DFT results

formula	space group	system	theory	remark	result	lab value
tetragonal Al1 N2 Sc1	P4/mmm	-	SevenNet-0 (machine-learned potential)	-	V/N 10.1 Å³/atom	-
monoclinic Al5 As3 In1 P3	Cm	-	PBE	-	lattice parameter a 20.90 Å; unit-cell edge length b 4.020 Å; c-axis length 6.971 Å; density ρ 3.410 g/cm^3; mean distance to the closest neighbouring atom 2.426 Å; ∠(a, c) of the conventional cell 109.4 °	-
rhombohedral Al1 O6 Sc1 Y2	R3	-	PBE	-	calculated VBM–CBM gap 4.37 eV	-
rhombohedral Li2 Nb1 O6 Ta1	R-3	at 4 GPa	PBE	doubtful	hole effective mass mh* harmonically averaged over directions 1.744 m_0	-
GeSi5C5Sn	Pm	+1% biaxial strain in the (001) plane	PBEsol	-	V/N 12.6 Å³/atom	-
cubic Cs2 Cu1 F6	Fm-3m	-1% uniaxial strain along [111]	PBE	-	V/N 21.0 Å³/atom	unstrained Cs2 Cu1 F6 (Fm-3m): volume = 19.41 Å³/atom (diffraction)
monoclinic Al1 In5 P6	Cm	+3% uniaxial strain along [001]	PBEsol	-	electron effective mass m* 0.07 m_0	-
trigonal Al3 As1 P1 Sb1	P3m1	-	PBEsol	-	V/N 24.1 Å³/atom	-
orthorhombic B4 Ni8 Zn5	Cmmm	-	PBE	-	highest spin magnetic moment among all atomic sites 0.000 Bohr magnetons	-
orthorhombic Ag1 Au7 In3 Ni5	Amm2	-	MACE-MPA-0 (machine-learned potential)	-	V/N 16.5 Å³/atom	-
Mo1 Nb1 Se2 Te2	-	2D sheet, -3% biaxial strain in its plane	PBEsol	-	density of states N(E) averaged over approximately EF ± 0.2 eV 0.385 states/eV per atom; E_strain 11.91 meV/atom; mean in-plane 2D stress (positive = tensile) -2.058 N/m	-
cubic Mn3 S4	Fd-3m	-	PET-OMat-S (machine-learned potential)	not the ground state; without LO-TO splitting	highest Γ-point phonon frequency 334 cm^-1	-
rhombohedral As1 Be1 K4 P1	R3m	+3.38% shear strain between [1-100] and [0001]	PBE	-	electron effective mass m* 0.28 m_0	-
TiNb2Si6	C222	-	LDA	-	density of states N(E) averaged over approximately EF ± 0.2 eV 0.251 states/eV per atom	-
cubic Cd1 Se4 Zn3	P-43m	-	PBE	-	E_f -0.67 eV atom⁻¹	-
rhombohedral CdSnO3 (cadmium metastannate)	R32	-	PBEsol	-	electron effective mass m* 0.13 m_0	-